Simulation summary

formula & space group & system & theory & remark & result & experimental value \\
\hline
tetragonal GeHfN₂ & P4/mmm, No. 123 & - & DFT (PBE) & - & formation energy from the elements -0.52 eV/atom & - \\
orthorhombic MgO₂Zn & Cmmm, No. 65 & -1.6% biaxial strain in the (001) plane & rigid-ion Morse (force field) & - & total energy per atom referenced to zero strain 1.700 meV per atom; average in-plane stress (tensile positive) -1.287 GPa & - \\
trigonal C₆HfNb₂Ta₂Ti & P3m1, No. 156 & +1.2% uniaxial strain along [0001] & DFT (PBEsol) & - & lattice parameter along the a axis 3.138 Å; c-axis length 15.57 Å; density ρ 10.58 g/cm^3; avg. NN distance rNN 2.218 Å; shortest bond length from Nb to its first coordination sphere 2.228 Å; longest center-to-vertex distance in the Nb coordination polyhedron 2.237 Å & - \\
monoclinic CoMo₂NiSi₈ & P2/m, No. 10 & - & PET-OMat-S (machine-learned potential) & - & lowest q = 0 optical phonon frequency ν_opt (minus sign if imaginary) -67.54 cm^-1 & - \\
thallium iodide & - & isolated sheet & HSE06@PBE & - & computed smallest direct gap 3.324 eV & - \\
antifluorite magnesium germanide & Fm3̄m, No. 225 & - & PET-MAD-S 1.6+D3(BJ) (machine-learned potential) & - & K0 58 GPa & bulk modulus = 54.6 GPa (Voigt average from measured stiffnesses) \\
ilmenite zinc metastannate & - & - & MACE-MPA-0 (machine-learned potential) & - & K0 151 GPa & - \\
IrCuCd4Al2 & R3m & - & SevenNet-l3i5 (machine-learned potential) & without LO-TO splitting & highest phonon wavenumber at q = 0 (without LO–TO splitting) 307 cm^-1 & - \\
monoclinic O₄SiSn & Cc, No. 9 & - & DFT (PBEsol) & - & atomic volume 16.6 Å³ per atom & - \\
monoclinic HfO₈Sn₃ & P2/m, No. 10 & +1.2% biaxial strain in the (001) plane & DFT (PBE) & - & atomic volume 12.9 Å³ per atom & - \\
tetragonal CuO₂Sn & P4mm, No. 99 & at 4 GPa & PBE+D3(BJ) & - & DOS near EF (about ±0.2 eV) 0.495 states/eV per atom; average Fermi velocity 3.281 10⁵ m/s & - \\
rhombohedral As₂STe₂ & R3m, No. 160 & - & PBE+D3(BJ) & - & atomic volume 24.1 Å³ per atom & - \\
orthorhombic Co₃PtRuSi₁₀ & Imm2, No. 44 & - & DFT-LDA & - & DOS near EF (about ±0.4 eV) 0.388 states/eV per atom & - \\
YPtSb & F-43m & - & SevenNet-0 (machine-learned potential) & - & atomic volume 24.2 Å³ per atom & volume = 23.05 Å³/atom (diffraction) \\
trigonal Hg₂S₇SeZn₆ & P3m1, No. 156 & +2% biaxial strain in the (11-20) plane & DFT (PBE) & - & lattice parameter along the a axis 3.997 Å; c-axis length 26.68 Å; density ρ 5.028 g/cm^3; avg. NN distance rNN 2.409 Å; shortest bond length from S to its first coordination sphere 2.371 Å; longest center-to-vertex distance in the S coordination polyhedron 2.586 Å & - \\
tetragonal Co₁₂Nb₃W & P4/mmm, No. 123 & - & PET-OMat-S (machine-learned potential) & - & lowest q = 0 optical phonon frequency ν_opt (minus sign if imaginary) 128.8 cm^-1 & - \\
NaBr & Fm-3m & on the lattice of AgBr & optB88-vdW & - & CBM effective mass 0.31 m₀ & - \\
rhombohedral Mg₃O₆W & R3̄, No. 148 & - & DFT (PBEsol) & - & formation energy from the elements -2.57 eV/atom & - \\
BAs & P63/mmc & - & r2SCAN meta-GGA & - & atomic volume 12.4 Å³ per atom & BAs (F-43m): volume = 13.63 Å³/atom (diffraction) \\
monoclinic MoO₆W & Pm, No. 6 & -1.2% uniaxial strain along [010] & rev-vdW-DF2 & - & computed VBM–CBM gap 1.57 eV & - \\
VSnS4 & P2/m & - & PBE+D3(BJ) & - & formation energy from the elements -0.66 eV/atom & - \\
AsSbSeTe₂ & - & isolated sheet & DFT (PBE) & - & CBM effective mass 0.11 m₀ & - \\
tetragonal CrFeTlZn & P4mm, No. 99 & - & DFT (PBE) & not the ground state & density ρ 9.743 g/cm^3; avg. NN distance rNN 2.675 Å; lattice parameter along the a axis 3.260 Å; average distance from the Tl site to its 14 nearest neighbors 3.005 Å & - \\
δ′-NbN & P63/mmc & started as P63/mmc & WC & doubtful: it includes the strain energy of another functional's geometry & formation energy from the elements -1.53 eV/atom & NbN (phase not stated): formation enthalpy = -59 kcal/mol (298 K) \\
orthorhombic Hf₂MgNb & Pmm2, No. 25 & on the lattice of MgHf2Zr & DFT (PBEsol) & - & DOS near EF (about ±0.4 eV) 1.095 states/eV per atom & - \\
MnCo2 & P-3m1 & - & DFT-LDA & without LO-TO splitting & highest phonon wavenumber at q = 0 (without LO–TO splitting) 324 cm^-1 & - \\
rhombohedral InPbTe & R3̄m, No. 166 & at 3 GPa & DFT-LDA & - & computed VBM–CBM gap 0.00 eV & - \\
trigonal CTaZr & P3m1, No. 156 & on the lattice of TaVC & optB88-vdW & - & DOS near EF (about ±0.2 eV) 0.606 states/eV per atom; average Fermi velocity 4.022 10⁵ m/s & - \\
Au2Cu3NiSn2 & Pm & - & MACE-MPA-0 (machine-learned potential) & - & K0 108 GPa & - \\
W3MoO12 & Pmm2 & - & PET-OMAD-S (machine-learned potential) & - & lowest q = 0 optical phonon frequency ν_opt (minus sign if imaginary) -136.8 cm^-1 & - \\
orthorhombic BaHfO₇Ti₂ & Imma, No. 74 & - & r2SCAN meta-GGA & doubtful: the result may have an error that comes from the set-up or the analysis & harmonic mean of the directional hole effective masses 0.713 m₀ & - \\
D022 tantalum trialuminide & I4/mmm, No. 139 & - & DFT-LDA & - & density ρ 7.135 g/cm^3; avg. NN distance rNN 2.686 Å; lattice parameter along the a axis 3.799 Å; c-axis length 8.446 Å; average distance from the Ta site to its 12 nearest neighbors 2.789 Å & density = 7.02 g/cm³ (298 K), a = 3.84, c = 8.56 Å (DO22) \\